{"formula": "rhombohedral HfZrC2", "sg": "R-3m, No. 166", "case": "(10-10) face, 4.7 Å thick", "xc": "PBEsol", "work function Φ [eV]": 3.9}
{"formula": "Ge4TeS3Se4", "case": "sheet", "xc": "PBE", "remark": "doubtful", "work function Φ [eV]": 5.5}
{"formula": "trigonal SnGe2", "sg": "P-3m1, No. 164", "case": "(10-11) face, H-terminated 10.5 Å slab", "xc": "r2SCAN", "work function Φ [eV]": 4.2}
{"formula": "arsenopyrite-type RuSbTe", "case": "(001) face, 9.1 Å thick", "xc": "r2SCAN", "work function Φ [eV]": 4.7}
{"formula": "rock-salt CdO", "case": "(110) face, 11.8 Å thick", "xc": "PBE+D3", "work function Φ [eV]": 4.9}
{"formula": "orthorhombic WMo", "sg": "Cmmm, No. 65", "case": "(100) face, 6.3 Å thick", "xc": "PBEsol", "work function Φ [eV]": 4.1}
{"formula": "hexagonal TiNbN2", "sg": "P-6m2, No. 187", "case": "(11-20) face, 5.9 Å thick", "xc": "PBE", "work function Φ [eV]": 3.8}
{"formula": "monoclinic GaNbSi2", "sg": "P2_1, No. 4", "case": "(001) face, 5.0 Å thick", "xc": "PBE", "work function Φ [eV]": 4.8}
{"formula": "AuIn", "case": "(110) film, roughly 8 angstroms thick", "xc": "PBEsol", "work function Φ [eV]": 4.5}
{"formula": "trigonal AgCrTe2", "sg": "P-3m1, No. 164", "case": "(11-20) face, 8.3 Å thick", "xc": "HSE06", "remark": "doubtful: this k-mesh is coarse for a metal", "work function Φ [eV]": 5.1}
{"formula": "trigonal WSiC2", "sg": "P3m1, No. 156", "case": "(11-20) face, 4.6 Å thick", "xc": "optB86b-vdW", "work function Φ [eV]": 4.6}
{"formula": "ScYN2", "sg": "P4/mmm", "case": "(110) surface, 11.7 Å film", "xc": "PBEsol", "work function Φ [eV]": 3.3}
{"formula": "monoclinic MoReS4", "sg": "C2/m, No. 12", "case": "sheet, 2-layer stack", "xc": "r2SCAN", "work function Φ [eV]": 4.5}
{"formula": "orthorhombic NiGe", "sg": "Pnma, No. 62", "case": "(100) face, 10.7 Å thick", "xc": "PBEsol", "work function Φ [eV]": 4.7}
{"formula": "Mg3Sn", "case": "(0001) film, about 10 Å thick, with Zn for the outermost Mg", "xc": "LDA", "work function Φ [eV]": 4.5}
{"formula": "Au6Cu", "sg": "R-3m", "case": "(11-20) surface, 4.4 Å film", "xc": "PBEsol", "work function Φ [eV]": 5.1}
{"formula": "rhombohedral GeSe", "case": "sheet, 3-layer stack", "measured": "GeSe (Pnma): work function 5.27 eV (photoemission)", "xc": "rev-vdW-DF2", "remark": "doubtful", "work function Φ [eV]": 5.3}
{"formula": "HfTiNbN3", "sg": "Imm2", "case": "(010) surface, 8.7 Å film", "xc": "PBEsol", "work function Φ [eV]": 2.8}
{"formula": "h-ZrRuP", "sg": "P-62m, No. 189", "case": "(10-10) face, 16.7 Å thick", "xc": "PBE", "work function Φ [eV]": 3.5}
{"formula": "monoclinic Mg3Zn2O5", "sg": "C2/m, No. 12", "case": "(100) face, 12.9 Å thick", "xc": "PBE+U", "work function Φ [eV]": 5.0}
{"formula": "NbN", "case": "(10-10) film, about 8 Å thick, with Zr for the outermost Nb", "xc": "PBE", "work function Φ [eV]": 3.6}
{"formula": "WSi2", "case": "(001) film, about 12 Å thick", "xc": "r2SCAN", "work function Φ [eV]": 4.6}
{"formula": "tetragonal CeZnSbO", "sg": "P4/nmm, No. 129", "case": "(100) face, 8.2 Å thick", "xc": "PBEsol", "work function Φ [eV]": 2.8}
{"formula": "orthorhombic VGeSn", "sg": "Fdd2, No. 43", "case": "(010) face, 9.0 Å thick", "xc": "PBEsol", "work function Φ [eV]": 4.3}